First-principles data

NbPF [Cmmm] by DFT (PBEsol) → lattice parameter along the a axis 7.687 angstrom, b-axis length 9.213 angstrom, c 2.699 angstrom, ρ 4.965 g/cm3, mean nearest-neighbour (NN) spacing 2.271 angstrom, shortest Nb–neighbor distance in the first coordination shell 2.156 angstrom
L12 PtFe3 [Pm-3m, cubic] by DFT (PBEsol) → density of electronic states g(E) within roughly 0.2 eV on either side of the Fermi level 1.082 states/eV per atom, electron spin polarization in an energy window around E_F -49.59 %, highest spin moment of any atom 2.684 μB; vs expt.: ordered moment 2.7 μB (ordered fcc, for Fe)
InGaAsSb [Pmm2, orthorhombic] by PET-MAD-S 1.6 (machine-learned potential) (remark: without LO-TO splitting) → maximum zone-center phonon frequency (no LO-TO splitting) 226 cm-1
Bi2Sb2S3Te3 [Cm, monoclinic], [010] axis strained uniaxially by -1.5% by DFT-LDA (remark: doubtful: the gap is so narrow that the bands may be crossed or inverted) → calculated band gap 0.09 eV
NbNi3 [Pmmn, orthorhombic] by revTPSS (remark: doubtful: it includes the strain energy of another functional's geometry) → formation energy -0.28 eV atom⁻¹; vs expt.: formation enthalpy -130 kJ/mol (give or take 0.049, by calorimetry)
BiSb3Te6, two-dimensional crystal by DFT (PBEsol) → lattice parameter along the a axis 4.250 angstrom, b-axis length 7.374 angstrom, mean nearest-neighbour (NN) spacing 3.001 angstrom, thickness t measured between outermost atomic centres 7.403 angstrom
Cd3Mg4S4Se3 [R3m], +2.4% biaxial strain in the (11-20) plane by DFT (PBEsol) → energy relative to the unstrained structure 7.253 meV per atom, average in-plane stress (σ_xx + σ_yy)/2 (tensile > 0) 2.035 GPa
TiTaO4 [P-42_1m, tetragonal], (001) plane strained biaxially by -1.5% by DFT-LDA → calculated band gap 0.00 eV
VO2(R), (100) plane strained biaxially by -0.8% by r2SCAN meta-GGA → density of electronic states g(E) within roughly 0.2 eV on either side of the Fermi level 0.426 states/eV per atom, electron spin polarization in an energy window around E_F 100 %, highest spin moment of any atom 1.103 μB
In6Se5S, two-dimensional crystal by r2SCAN meta-GGA → ionization potential (IP) 6.29 eV
OsAl2 [I4/mmm], -1.6% biaxial strain in the (001) plane by DFT (PBEsol) → calculated minimum direct energy gap 1.343 eV
LiPbI3 [Pm-3m, cubic] by DFT (PBE) → bulk modulus 15 GPa
YGa2InN4 [I-4m2, tetragonal] by rVV10 (remark: doubtful: the gap is so narrow that the bands may be inverted) → hole effective mass (harmonic mean over directions) 0.699 m_0
HgMgS2 [P3m1, trigonal] by WC (remark: doubtful: it includes the strain energy of another functional's geometry) → formation energy -0.79 eV atom⁻¹
L12 Ni3Fe [Pm-3m, cubic] by DFT (PBE) → density of electronic states g(E) within roughly 0.2 eV on either side of the Fermi level 0.766 states/eV per atom, electron spin polarization in an energy window around E_F -60.83 %, polycrystalline shear modulus in the Voigt-Reuss-Hill approximation 96.51 GPa, Hill-averaged Young's modulus 248.6 GPa, elastic modulus C11 275.2 GPa, elastic modulus C12 155.4 GPa; vs expt.: C11 246 GPa (298 K), C12 148 GPa (298 K)
Zn3S2Se [Cm], -2.4% uniaxial strain along [100], other dimensions held by PET-MAD-S 1.6 (machine-learned potential) → energy relative to the unstrained structure 4.617 meV per atom, σ_uniaxial (tensile > 0) -2.999 GPa